Ba3HfTi2O9 [Pmm2, #25]; SevenNet-0+D3(BJ) (machine-learned potential); formation enthalpy: -3.31 eV atom⁻¹
TaSi5C5Sn [P3]; PET-OMat-S (machine-learned potential); formation enthalpy: 0.38 eV atom⁻¹
SnSiGe2 [P-4m2]; SCAN (remark: doubtful: it includes the strain energy of another functional's geometry); formation enthalpy: 0.09 eV atom⁻¹
TiO2 [P3_221, #154]; SevenNet-l3i5 (machine-learned potential); formation enthalpy: -3.01 eV atom⁻¹ [measured: TiO2 (P42/mnm): formation enthalpy = -943.9 kJ/mol (298 K, CODATA review of thermochemical data)]
KIn2Ga [F-43m, #216]; rVV10; formation enthalpy: -0.05 eV atom⁻¹
Ta4Co7Ni [C2/m]; revPBE (remark: doubtful); formation enthalpy: -0.20 eV atom⁻¹
Ag2PbGeS4 [C2/m, #12]; PBEsol (remark: doubtful: it includes the strain energy of another functional's geometry); formation enthalpy: -0.21 eV atom⁻¹ [measured: Ag2PbGeS4 (phase not stated): formation enthalpy = -303.6 kJ/mol (298 K, saturated solid solution based on the compound, extrapolated from 240-290 C, EMF)]
TlGaSeTe [P-6m2, #187]; LDA (remark: doubtful: it includes the strain energy of another functional's geometry); formation enthalpy: -0.22 eV atom⁻¹
ordered Ta0.5Nb0.5C [P-6m2, #187]; LDA; formation enthalpy: -0.43 eV atom⁻¹
Ni2GeSi [Pmc21]; r2SCAN; formation enthalpy: -0.35 eV atom⁻¹
SrLaVO4 [Aem2, #39]; PBE+U; formation enthalpy: -3.24 eV atom⁻¹
In3SbS4 [I-42m]; PBEsol; formation enthalpy: -0.15 eV atom⁻¹